DFT results

Hf3ZnO (Cmcm) was studied in r2SCAN, where its volume per atom equals 16.2 Å3/atom. Within MACE-MPA-0+D3(BJ) (machine-learned potential), PbIn2O4 (Fd-3m) is found to have a volume per atom of 15.7 Å3/atom. Pd2CuAl (Pmmm) was studied in HSEsol, where its volume per atom equals 13.3 Å3/atom. In the lab, TiCo3 (Pm-3m) shows a volume of 11.38 Å³/atom (diffraction). TiCo3 (P6_3/mmc) was studied in EAM (force field), where its volume per atom equals 12.6 Å3/atom. Ru3Ir3Co (R3m) was studied in PBEsol, where its volume per atom equals 13.3 Å3/atom. LiInI4O12 (P-1) was studied in rVV10, where its volume per atom equals 15.3 Å3/atom. Within r2SCAN, BaSrO2 (P-6m2) is found to have a volume per atom of 18.7 Å3/atom. Within HSE06, BaSrNiF6 (P3m1) is found to have a volume per atom of 13.7 Å3/atom. Hf5Rh4Cu (P4/mmm) was studied in PET-MAD-S 1.6 (machine-learned potential), where its volume per atom equals 17.2 Å3/atom. Within r2SCAN, LaAuCuGa2 (P4/nmm) is found to have a volume per atom of 19.4 Å3/atom. Within PBEsol, Ni2Cu3AlIn4 (Cm) is found to have a volume per atom of 15.7 Å3/atom. Within MACE-MPA-0 (machine-learned potential), BeO2 (Pa-3) is found to have a volume per atom of 7.2 Å3/atom.